| Compound | Space group | System | Method | Remark | Result | experimental value |
|---|---|---|---|---|---|---|
| Al6As5Sb | Cm | - | PBEsol | - | mean distance between the aluminum site and the 4 closest atoms 2.496 angstrom | - |
| MnFeCo3Ni3 | R-3m | - | SevenNet-0 (machine-learned potential) | - | lowest Γ-point phonon frequency excluding acoustic modes (imaginary reported as negative) 111.5 cm^-1 | - |
| CaAg | Cmcm | +1% biaxial strain in the (001) plane, other dimensions held | MACE-MPA-0 (machine-learned potential) | - | strain energy 1.093 meV per atom; mean biaxial stress (tension positive) 0.625 GPa | - |
| LiI | P63mc | - | GW (G0W0@PBEsol) | - | calculated E_g (direct) 6.477 eV | LiI (P63mc): optical gap 6.12 eV (film, exciton spectrum) |
| CuAu-ordered AlGaN2 | P-4m2 | - | PBE+D4 | - | lowest Γ-point phonon frequency excluding acoustic modes (imaginary reported as negative) 253.8 cm^-1 | - |
| In3AlN4 | Cm | -0.75% isotropic strain within the (010) plane | LDA | - | calculated band gap 0.57 eV | - |
| GaInPAs | P3m1 | -2.4% isotropic strain within the (0001) plane | GFN1-xTB (tight binding) | without LO-TO splitting | maximum zone-center phonon frequency (no LO-TO splitting) 337 cm^-1 | - |
| Sb2TiScO6 | Pmm2 | - | r2SCAN | - | calculated band gap 0.00 eV | - |
| Ga2CS | R3m | - | HSE06@PBE | - | calculated E_g (direct) 2.057 eV | - |
| phi-In2Ag | I4/mcm | (001) plane strained biaxially by +1.6%, remaining dimensions unchanged | PBE | doubtful: the k-mesh, or the interpolation on it, may be too coarse | density of states within about 0.2 eV of the Fermi energy 0.439 states/eV per atom; strain energy 4.280 meV per atom; mean biaxial stress (tension positive) 1.627 GPa | - |
| MgZnSi2As4 | I-4 | -1.2% uniaxial strain along [110] | PBEsol | - | cell volume per atom 22.3 Å^3/atom | - |
| CoPtNi6 | P4/mmm | - | PBEsol | - | E_f -0.02 eV per atom | - |
| PbSiCSn | P3m1 | - | LDA | doubtful: it includes the strain energy of another functional's geometry | E_f 0.38 eV per atom | - |
| GaAuSeTe | P-6m2 | - | SevenNet-l3i5 (machine-learned potential) | doubtful: it includes the strain energy of another functional's geometry | E_f -0.08 eV per atom | - |
| SnGe2 | C2/m | +2% isotropic strain within the (001) plane | PBE+D3 | - | density of states within about 0.2 eV of the Fermi energy 0.073 states/eV per atom; strain energy 6.454 meV per atom; mean biaxial stress (tension positive) 1.769 GPa | - |
| Sc4GaN5 | C2/m | - | PBE | - | electron band mass 0.31 m_0 | - |
| Al3P2As | P3m1 | +1.5% isotropic strain within the (10-10) plane | PET-MAD-S 1.6 (machine-learned potential) | without LO-TO splitting | maximum zone-center phonon frequency (no LO-TO splitting) 427 cm^-1 | - |
| CrTiN2 | P63/mmc | - | PBE | - | magnetization M 0.51 μB per atom | - |
| CaCl2 | Fm-3m | - | PBEsol | - | lowest Γ-point phonon frequency excluding acoustic modes (imaginary reported as negative) 159.4 cm^-1 | - |
| cubic ReO3 | - | uniaxial strain ε = -1% along [001] | PBEsol | - | volumetric mass density 7.333 g/cm³; ⟨d_NN⟩ 1.875 angstrom; d_min(Re–first shell) 1.865 angstrom; maximum distance from Re to its first-shell neighbors 1.885 angstrom; average lateral strain 0.083 % | unstrained ReO3 (D0_9, Pm-3m): density 7.38 g/cm³ |
| Fe3Mn | Pmm2 | +0.8% isotropic strain within the (010) plane | PW91 | - | cell volume per atom 10.4 Å^3/atom | - |
| MgCdTe2 | P3m1 | - | PBEsol | - | cell volume per atom 33.6 Å^3/atom | - |
| rock-salt TiN | Fm-3m | uniaxial strain ε = +1.5% along [110] | PBEsol | - | lowest Γ-point phonon frequency excluding acoustic modes (imaginary reported as negative) 516.0 cm^-1 | - |
| LaAlSe3 | I-4m2 | - | PBE+D3(BJ) | - | lowest Γ-point phonon frequency excluding acoustic modes (imaginary reported as negative) 12.41 cm^-1 | - |